Crystal & Space group & System & Method & Remark & Result & experiment \\
\hline
AlRhMnNb & F-43m & - & MACE-MPA-0 (machine-learned potential) & - & formation energy -0.48 eV/atom & - \\
MoIr2Co & Ama2 & +2% uniaxial strain along [100] & DFT-r2SCAN & - & density of states within about 0.2 eV of the Fermi level 0.541 states/eV per atom; spin polarisation near the Fermi level 1.53 %; largest spin moment on one atom 1.607 μB; energy relative to the unstrained cell 8.033 meV/atom; uniaxial stress, positive in tension 9.410 GPa & - \\
Al4NbC5 & I4/m & - & DFT-PBEsol & - & formation energy 0.28 eV/atom & - \\
ordered Hf0.5Ti0.5Cr2 & Pmma & -4.5% uniaxial strain along [100], other dimensions held & vdW-DF3-opt2 & - & density of states within about 0.4 eV of the Fermi level 0.707 states/eV per atom & - \\
ordered AlP0.25As0.25Sb0.5 & Cm & +3% uniaxial strain along [001] & mBJ & - & hole mass (harmonic mean over directions) 0.377 m_e & - \\
Ga2PdCo2IrMn2 & P-4m2 & at 8 GPa & optB86b-vdW & - & magnetic moment 1.13 μB/atom & - \\
dolomite-type Mg0.5Cd0.5CO3 & - & -3% uniaxial strain along [11-20] & DFT-HSE06 & - & computed band gap 5.69 eV & - \\
NiCo5Si6 & C2/m & - & DFT-PBEsol & - & formation energy -0.51 eV/atom & - \\
Ag3Sn & Imm2 & - & DFT-r2SCAN & - & formation energy 0.06 eV/atom & Ag3Sn (Pmmn): formation enthalpy -18.8 kJ/mol (extrapolated from measurements at 327 to 427 K, at 298 K, by electromotive force measurements) \\
CuLiPb2S2F2 & P-4m2 & -3.6% biaxial strain in the (001) plane, other dimensions held & DFT-HSE06 & - & mean distance to the nearest neighbour 2.423 Å; shortest distance from F to its first shell of neighbours 2.477 Å; longest distance from F to its first shell of neighbours 2.708 Å & - \\
TaNb6 & I4/mmm & +1.6% biaxial strain in the (001) plane & DFT-PBEsol & - & volume 17.8 Å³/atom & - \\
Ni2TiSi6 & P-3m1 & - & DFT (LDA) & doubtful: it includes the strain energy of another functional's geometry & formation energy -0.41 eV/atom & - \\
SnCuO2 & C2/m & - & GW (G0W0 from r2SCAN) & - & computed band gap 2.34 eV & - \\
PtCo2Fe3 & P-3m1 & - & WC & - & magnetic moment 2.10 μB/atom & - \\
NbAg2 & Immm & on the lattice of NbPd2 & DFT-r2SCAN & - & density of states within about 0.2 eV of the Fermi level 0.560 states/eV per atom; mean Fermi velocity 4.139 10⁵ m/s & - \\
ordered PbCd0.5Zn0.5Se2 & Pmmm & - & DFT-r2SCAN & - & formation energy -0.52 eV/atom & - \\
Co8Fe2WTa & P-4m2 & - & DFT-PBEsol & - & magnetic moment 0.95 μB/atom & - \\
RuMn5 & Amm2 & - & MACE-MPA-0 (machine-learned potential) & - & bulk modulus 173 GPa & - \\
Sc2Zr3Co2 & C2/m & at 1.5 GPa & DFT-HSE06 & - & volume 19.3 Å³/atom & - \\
C2Si3 & Imma & at 1.5 GPa & DFT-HSE06 & doubtful & density of states within about 0.2 eV of the Fermi level 0.110 states/eV per atom & - \\
C3H9ClSi & P2_1/m & - & HSE06+D3 & - & electron effective mass 0.55 m_e & - \\
C7H7BrN2O & P-1 & - & r2SCAN+D3(BJ) & - & volume 10.4 Å³/atom & volume 10.96 Å³/atom (295 K, diffraction) \\
ordered Sr0.5Ca0.5RuO3 & P4/mmm & - & SevenNet-0 (machine-learned potential) & - & volume 12.4 Å³/atom & - \\
Ta2MoSe4Te2 & P3m1 & +4.5% biaxial strain in the (0001) plane, other dimensions held & HSE12s+SOC & - & computed band gap 0.00 eV & - \\